When CsAuO (space group Cmcm) is calculated with MACE-MPA-0 (machine-learned potential) (remark: doubtful: it relaxed to a cell whose proportions differ from the given one's by over 8%; without LO-TO splitting), the ω_max(Γ) is 541 cm⁻¹.
We ran DFT-PBEsol on Sc3GaAl2N6 (space group P3m1, no. 156) and found that its elastic stiffness constant C33 is 212.9 GPa, its elastic stiffness constant C44 is 64.09 GPa, its VRH Poisson's ratio is 0.326, its isotropic aggregate VP is 8.107 km s⁻¹, its transverse sound velocity vt of the polycrystalline aggregate is 4.115 km s⁻¹ and its Debye characteristic temperature from elastic data is 593.0 K.
When TiAs2O6F2 (space group P-3, no. 147) is calculated with HISS, the calculated minimum direct band gap is 5.992 eV.
When BaAgSb (space group P-6m2, no. 187) is calculated with DFT (LDA), the volume is 30 A^3/atom. Measurements on BaAgSb (P63/mmc) find a volume of 30.99 Å³/atom (diffraction).
We ran DFT-HSE06 on Ba8Sb3P (space group Amm2, no. 38) and found that its calculated Eg is 0.0 eV.
When Na3TeO3F3 (space group R3, no. 146) is calculated with DFT-r2SCAN (remark: doubtful), the mh* (harmonic average over directions) is 5.673 m0.
When Hg2Cd3S2Te3 (space group Imm2, no. 44) is calculated with PET-MAD-S 1.6 (machine-learned potential) (remark: without LO-TO splitting), the ω_max(Γ) is 240 cm⁻¹.
We ran DFT-r2SCAN on Cs2V2TeSSe4 (space group P1, no. 1) and found that its volume is 32 A^3/atom.
We ran MACE-MPA-0 (machine-learned potential) on ZrNb5N6 (space group P-6m2, no. 187) and found that its volume is 11 A^3/atom.
We ran DFT (LDA) on Ag2TlBSe4 (space group I-4, no. 82) and found that its density of electronic states g(E) within roughly 0.2 eV on either side of the Fermi level is 0.074 states/eV per atom.
We ran DFT-PBEsol on AgSnBr3 (space group P1, no. 1) (at the lattice parameters of AgSnCl3) and found that its calculated Eg is 1.8 eV.
When HfZr2 (space group P6/mmm, no. 191) ((0001)-plane biaxial strain: -1.5%) is calculated with DFT-r2SCAN, the lowest zone-center optical phonon frequency (negative if imaginary) is 99.80 cm⁻¹.
We ran AK13 on Cs2KCuF6 (space group Fm-3m, no. 225) ((111)-plane biaxial strain: -2.4%) and found that its largest local spin magnetic moment μ_spin is 1.122 μ_B.
When TiPt4Al3 (space group P4/mmm, no. 123) (at the lattice parameters of TiRh4Al3) is calculated with N12, the calculated Eg is 0.0 eV.
When Sc6TaO12 (space group R-3, no. 148) is calculated with DFT-HSE06 (remark: doubtful: the average over energy may be far from the value at the Fermi level itself, and can even change the other way), the density of electronic states g(E) within roughly 0.4 eV on either side of the Fermi level is 0.442 states/eV per atom.
We ran DFT-r2SCAN on Nb3Au2 (space group I4/mmm, no. 139) ((001)-plane biaxial strain: -2.4%) and found that its cell length a is 3.320 Å, its unit-cell parameter c is 15.70 Å, its ρ is 12.91 g/cm³, its mean nearest-neighbour distance is 2.816 Å, its shortest center-to-vertex distance in the Nb coordination polyhedron is 2.813 Å and its distance from Nb to its farthest first-shell neighbor is 3.320 Å. In experiments on unstrained Nb3Au2 (I4/mmm), a = 3.38, c = 15.18 Å (diffraction).
We ran DFT-r2SCAN on Al3AsSb2 (space group P3m1, no. 156) (under an applied pressure of 1 GPa) (remark: without LO-TO splitting) and found that its ω_max(Γ) is 368 cm⁻¹.
We ran DFT-r2SCAN on Sr2GeS4 (space group P21/m, no. 11) and found that its formation energy is -1.7 eV per atom.
When RbCaSbCl6 (space group P312) is calculated with DFT-r2SCAN, the lowest zone-center optical phonon frequency (negative if imaginary) is 29.75 cm⁻¹.
When HfPbO4 (space group P-421m, no. 113) is calculated with DFT-r2SCAN (remark: without LO-TO splitting), the ω_max(Γ) is 748 cm⁻¹.
When Ca4N2BrI (space group R-3m, no. 166) is calculated with B3LYP+SOC, the calculated Eg is 3.7 eV.
When CaZnSi (space group C2/m, no. 12) (at the lattice parameters of CaZnAl) is calculated with DFT-HSE06, the density of electronic states g(E) within roughly 0.2 eV on either side of the Fermi level is 0.221 states/eV per atom.
We ran DFT-PBEsol on Ba2SF2 (space group P-3m1, no. 164) (remark: without LO-TO splitting) and found that its ω_max(Γ) is 261 cm⁻¹.
We ran MACE-MPA-0 (machine-learned potential) on germanium ditelluride (space group I4/mmm, no. 139) (remark: doubtful: it includes the strain energy of another functional's geometry) and found that its formation energy is 0.0 eV per atom.